First-principles data

Task: estimate the HSE06 result for tetragonal InNb$_{5}$ (space group P4/mmm, tetragonal).
Answer: calculated VBM–CBM gap 0.00 eV

Q: What does PBEsol give for monoclinic Al$_{3}$La$_{3}$Sn$_{2}$Tl (space group Cm, monoclinic)?
A: The calculated VBM–CBM gap is 0.00 eV.

Q: What does PBEsol+D3 give for hexagonal TeZn (space group P6$_{3}$mc, hexagonal)?
A: The calculated VBM–CBM gap is 1.40 eV.
When TeZn (P63mc) is measured, the band gap is 2.3 eV (nanostructure, micro-photoluminescence of single nanowires at room temperature).

Q: What does HSE06+D3(BJ) give for monoclinic FeTaTe$_{3}$ (space group P2$_{1}$/m, monoclinic)?
A: The calculated VBM–CBM gap is 0.00 eV.

Task: estimate the N12-SX result for the antiferroelectric CKN(001) surface (21.1 Å thick film).
Answer: calculated VBM–CBM gap 6.37 eV

Task: estimate the HSE06+D3(BJ) result for triclinic Br$_{3}$Cl$_{2}$HfIZr (space group P1, triclinic) (remark: doubtful: the cells may differ in a second way, such as a distortion that only some of them made, so their differences needn't come from the stated change).
Answer: calculated VBM–CBM gap 0.82 eV

Q: What does HSE06 give for the monoclinic F$_{8}$NiY$_{2}$(110) surface (space group C2/m, monoclinic) (5.5 Å thick film)?
A: The calculated VBM–CBM gap is 6.24 eV.

Q: What does HSE06 give for tetragonal Ag$_{3}$AuPd$_{20}$ (space group I4/mmm, tetragonal)?
A: The calculated VBM–CBM gap is 0.00 eV.

Task: estimate the r²SCAN-L result for α-Sn (space group Fd-3m, cubic).
Answer: calculated VBM–CBM gap 0.00 eV
Experimentally, it has a band gap of 0.0 eV (α, 0 K).

Q: What does HSE12 give for the trigonal HfMnSb$_{2}$(10-10) surface (space group P-3m1, trigonal) (13.7 Å thick film)?
A: The calculated VBM–CBM gap is 0.00 eV.

Q: What does mTASK give for tetragonal Pd$_{5}$Sc$_{4}$Zr (space group P4/mmm, tetragonal)?
A: The calculated VBM–CBM gap is 0.00 eV.

Task: estimate the HSE06 result for the monoclinic Al$_{2}$GaSb$_{3}$(010) surface (space group Cc, monoclinic) (6.5 Å thick film).
Answer: calculated VBM–CBM gap 0.57 eV